Compound	Space group	System	experimental value	Method	Remark	Result
ordered Mg0.2Cd0.4Hg0.4Te	#160	(0001) in-plane biaxial strain of +2%	-	r2SCAN meta-GGA	-	(0001) out-of-plane strain -1.579 %
YNbN2	P63/mmc	-	-	DFT (PBEsol)	-	V/N 11.9 Å3/atom
intermetallic TiTaAgAl	#47	in the unit cell of TiTaRuAl	-	HSE06 hybrid DFT	-	density of states within about 0.2 eV of the Fermi energy 0.710 states/eV per atom; mean Fermi speed 5.111 10⁵ m/s
molybdite (molybdic oxide)	-	-	volume 12.68 Å³/atom (diffraction)	HSE12s+SOC	-	V/N 12.8 Å3/atom
InGa2Bi3	I-4m2	on the lattice of InGa2Sb3	-	r2SCAN meta-GGA	-	mean nearest-neighbour (NN) spacing 2.696 Å; mean bond length between the Bi site and its 4 nearest neighbours 2.719 Å
ordered Al0.5Ga1.5CO	#42	-	-	SCAN+rVV10	-	E_f -0.91 eV/atom
hafnium tin platinum selenide (HfSnPt2Se8)	#10	-	-	HSE06 hybrid DFT	-	computed energy band gap 0.85 eV
cesium potassium palladium oxide (CsKPdO2)	#12	-	-	DFT (PBEsol)	-	wavenumber of the lowest-lying optical phonon at the Brillouin zone centre (negative if imaginary) 51.86 1/cm; one-third of the trace of the high-frequency dielectric tensor 4.942; mean long-wavelength refractive index 2.223
α-ZnP2	P43212	-1.5% uniaxial strain along [001]	unstrained ZnP2 (P41212): refractive index 3.115 (single crystal, at 632.8 nm, along c, 293 K)	r2SCAN+D3(BJ)	-	one-third of the trace of the high-frequency dielectric tensor 9.040; mean long-wavelength refractive index 3.007
caesium hexachloroplumbate(IV) (Cs2PbCl6)	#164	-	Cs2PbCl6 (Fm-3m): volume 31.57 Å³/atom (diffraction)	r2SCAN meta-GGA	-	V/N 32.4 Å3/atom
YIn2Te2S2	#8	in the unit cell of ScIn2Te2S2	-	r2SCAN meta-GGA	-	density of states within about 0.2 eV of the Fermi energy 0.300 states/eV per atom
AgCu5	P4/mmm	-	-	EAM (force field)	-	bulk modulus B_0 109 GPa
Au2N2C2SO	Pm	+2% biaxial strain in the (001) plane	-	TPSSh	-	computed energy band gap 2.72 eV
intermetallic YAgGa2Al	#22	-	-	vdW-DF3-opt2	-	V/N 18.8 Å3/atom
LuBiV2O8	I-4	-	-	AM05+U	-	computed energy band gap 2.55 eV
GeSc2SeTe3	#160	-	-	rVV10	-	E_f -0.94 eV/atom
B2 IrAl	-	-0.75% uniaxial strain parallel to [001]	-	r2SCAN meta-GGA	-	density of states within about 0.2 eV of the Fermi energy 0.240 states/eV per atom; mean Fermi speed 3.833 10⁵ m/s; elastic strain energy 0.692 meV/atom; uniaxial stress σ (positive in tension) -2.310 GPa
BaCd3Se4	P63/mmc	-	-	PBE0	-	computed energy band gap 2.08 eV
intermetallic TiCu3	#221	-	-	MACE-MPA-0 (machine-learned potential)	-	V/N 13.3 Å3/atom
intermetallic Ta3Cu	#65	-	-	PET-OMAD-S (machine-learned potential)	without LO-TO splitting	highest phonon wavenumber at q = 0 (without LO–TO splitting) 211 1/cm
GeHfO3	P21/m	-	-	r2SCAN meta-GGA	-	bulk modulus B_0 97 GPa
Ba2HfS2Se2	I4/mmm	+1.2% biaxial strain in the (001) plane	-	PET-OMat-S (machine-learned potential)	-	V/N 29.8 Å3/atom
ordered MgAg2SiSe0.5S3.5	#6	-	-	r2SCAN meta-GGA	-	V/N 22.0 Å3/atom
TiCuAl2	Imm2	on the lattice of CoCuAl2	-	r2SCAN meta-GGA	without LO-TO splitting	highest phonon wavenumber at q = 0 (without LO–TO splitting) 514 1/cm